Simulation summary

| Formula | Space group | Method | Formation energy [eV/atom] | expt. |
|---|---|---|---|---|
| LaF3 | P63/m, hexagonal | r2SCAN meta-GGA | -4.46 | LaF3 (hexagonal, P-3c1): formation enthalpy -1731.8 kJ/mol (298 K) |
| Ca2Si | Fm-3m, cubic | r2SCAN meta-GGA | -0.55 | Ca2Si (Pnma): formation enthalpy -168 kJ/mol (powder, 298 K, Knudsen effusion mass spectrometry and microbalance) |
| HoMo6S8 | R-3, rhombohedral | r2SCAN+rVV10 | -1.07 | - |
| Sr3Co4Ge4 | I-43m, cubic | r2SCAN meta-GGA | -0.34 | - |
| KIrO3 | Pm-3m, cubic | r2SCAN meta-GGA | -1.06 | - |
| K2TiO3 | Cmcm | r2SCAN+rVV10 | -2.70 | formation enthalpy -1610 kJ/mol |
| Cs2PbBi2Te5 | R3m | r2SCAN+rVV10 | -0.69 | - |
| BaTmCuFeO5 | P4mm, tetragonal | r2SCAN meta-GGA | -2.46 | - |